DFT (PBEsol) run on La2AuSi3 (P-6m2) finished: average volume per atom = 21.9 Å3/atom
r²SCAN+D4 run on nitrogen dioxide (NO₂) (P1̄, triclinic), P = 2 GPa finished: average volume per atom = 11.4 Å3/atom [observed: NO2 (P21/c) at ambient pressure: volume = 13.54 Å³/atom (228 K, diffraction)]